With HSE06, we obtain for monoclinic Cu1 In1 O8 W2 in C2/c a cell volume per atom of 11.8 Å³/atom. Experimentally, it has a volume of 11.68 Å³/atom (diffraction). With r2SCAN+D3(BJ), we obtain for triclinic As2 O1 S1 in P-1 a cell volume per atom of 20.8 Å³/atom.